Formula  Symmetry  System  measured  Method  Remark  Result
Rb3O4F  I4/mmm, #139  (100)-oriented surface, film thickness 4.0 Å  -  r2SCAN  -  electronic DOS in a window of about ±0.2 eV centered on the Fermi energy 1.525 states/eV per atom
Rb2Zn3O4  C2/c, #15  neutral Zn vacancy (V_Zn) (site 1 of 2), relative to the pure elements, supercell of 36 atoms  -  SevenNet-l3i5 (machine-learned potential)  -  E_f 3.5 eV
Ba2As  I4/mmm, #139  Sn at the As position (Sn_As), substitution level 1/10  -  LDA  -  electronic DOS in a window of about ±0.4 eV centered on the Fermi energy 0.524 states/eV per atom
Mg4IrRhGe2  P-6m2, #187  (11-20)-oriented surface, film thickness 8.5 Å  -  PBEsol  doubtful  electronic DOS in a window of about ±0.2 eV centered on the Fermi energy 0.433 states/eV per atom
Fe2Pt3Ni3  F222  neutral Ni-on-Pt antisite (next to 4 Fe, 4 Ni and 4 Pt), 32-atom cell  -  r2SCAN+rVV10  -  electronic DOS in a window of about ±0.4 eV centered on the Fermi energy 0.630 states/eV per atom; DOS spin polarization near EF -58.01 %; net magnetic moment of the simulation cell (spin only) 41.55 Bohr magnetons; largest on-site spin moment 3.416 Bohr magnetons
Y2OBr2  C2/m, #12  -  -  HSE06+D3(BJ)  -  calculated energy gap 0.4 eV
Co4PdSe8  I-4m2, #119  Al at the Co position (Al_Co), substitution level 1/8  -  r2SCAN  -  electronic DOS in a window of about ±0.4 eV centered on the Fermi energy 0.559 states/eV per atom
TiVO4  Pca2_1, #29  Cr at the vanadium position (Cr_V), x_Cr = 25%  -  r2SCAN  -  net magnetic moment of the simulation cell (spin only) 5 Bohr magnetons; largest on-site spin moment 2.466 Bohr magnetons
LiLuF4  I4_1/a, #88  (001)-oriented surface, film thickness 10.5 Å  -  PET-MAD-S 1.6 (machine-learned potential)  -  surface energy σ 0.8 J/m^2
orthorhombic Cu2CdGeSe4  -  (010)-oriented surface, film thickness 13.7 Å  -  HISS  -  ionization potential (IP) 5.9 eV
MgBeZn2Te4  P3m1  -  -  HISS  -  calculated energy gap 3.0 eV
Y3Co  Pnma, #62  (100)-oriented surface, film thickness 6.9 Å  -  PBEsol  -  electron work function 2.6 eV
Y3In4  R-3, #148  neutral Y vacancy (V_Y), 28-atom supercell, Y-rich conditions  -  r2SCAN  -  E_f 1.4 eV
BaPdGe2  R-3m  -  -  HSE06  -  calculated energy gap 0.0 eV
Sc3PdGa2  -  (101) film, about 9 Å thick ({310} on the underlying cubic axes)  -  vdW-DF-cx  -  electronic DOS in a window of about ±0.2 eV centered on the Fermi energy 0.771 states/eV per atom
hcp Li  -  -  -  r2SCAN-L  -  electronic DOS in a window of about ±0.4 eV centered on the Fermi energy 0.475 states/eV per atom
KTl  Cmce, #64  neutral K vacancy (V_K) (next to 4 K and 6 Tl), 24-atom supercell, Tl-rich conditions  -  TM  doubtful: it includes the strain energy of another functional's geometry  E_f 0.9 eV
LaRh2B2N  I4/mmm, #139  -  -  r2SCAN  -  lattice parameter a 3.901 angstrom; cell parameter along the c axis 9.924 angstrom
BaSr2Lu2O5Te  I4mm, #107  -  -  HSE06  -  V/N 20 A^3/atom
Ti4FePd3  P4/mmm, #123  (110)-oriented surface, film thickness 10.0 Å  -  HSE12s  -  electron work function 4.0 eV
Y2Cu2Ga  Cmmm  -  -  PBEsol  -  electronic DOS in a window of about ±0.2 eV centered on the Fermi energy 0.704 states/eV per atom; isotropic shear modulus μ (Hill approximation) 28.72 GPa; VRH Young's modulus 76.99 GPa; Hill-averaged Poisson ratio 0.340; isotropic aggregate VP 4.291 km/s; transverse sound velocity vt of the polycrystalline aggregate 2.112 km/s
PuGa6  P4/nbm, #125  Pb at the Ga position (Pb_Ga) (5-fold site), substitution level 1/24  -  LDA  not the ground state  electronic DOS in a window of about ±0.4 eV centered on the Fermi energy 1.199 states/eV per atom; DOS spin polarization near EF 76.21 %; net magnetic moment of the simulation cell (spin only) 21.78 Bohr magnetons; largest on-site spin moment 4.998 Bohr magnetons
ordered W0.75Mo0.25S2  Pm, #6  -  W0.75Mo0.25S2 (alloy, P63/mmc): optical gap 1.9 eV (1 layer, reflectance contrast at room temperature)  HSEsol  -  calculated energy gap 1.5 eV
C15 TaCo2  Fd-3m  -  -  PBEsol+DMFT  -  maximum PM-phase persistent d-shell moment 0.273 Bohr magnetons; maximum equal-time d-shell moment 1.499 Bohr magnetons
Pt4S2Se3Te3  Cm, #8  -  -  r2SCAN+D3(BJ)  -  ΔEf -0.4 eV atom⁻¹
Y2BiSbO8  Cmmm  neutral Bi-on-Y antisite, 24-atom cell  -  HSE06  -  calculated maximum gap around the Fermi energy 1.607 eV; calculated energy gap between occupied and unoccupied states 0.788 eV
Zr3SiO  Cmcm, #63  (100)-oriented surface, film thickness 7.0 Å  -  HSE06  -  electronic DOS in a window of about ±0.2 eV centered on the Fermi energy 0.482 states/eV per atom
Na2Li2IrO4  C2/m, #12  neutral O vacancy (V_O) (3-fold site), 27-atom supercell  -  r2SCAN  doubtful  calculated energy gap between occupied and unoccupied states 0.135 eV
Sc2ZrO  Cmmm, #65  neutral interstitial Xe atom (Xe_i), 36-atom supercell  -  r2SCAN+rVV10  -  electronic DOS in a window of about ±0.4 eV centered on the Fermi energy 0.699 states/eV per atom
Nb8Pd  Fmmm, #69  -  -  PBEsol  -  θD from elastic constants 333.4 K
Co4CuAl5  P4/mmm  (110) surface, 8.0 Å film  -  HSE06  -  calculated energy gap 0.0 eV
LiRaFeF6  P312  (11-20) surface, 8.0 Å film  -  HISS  -  calculated energy gap 5.9 eV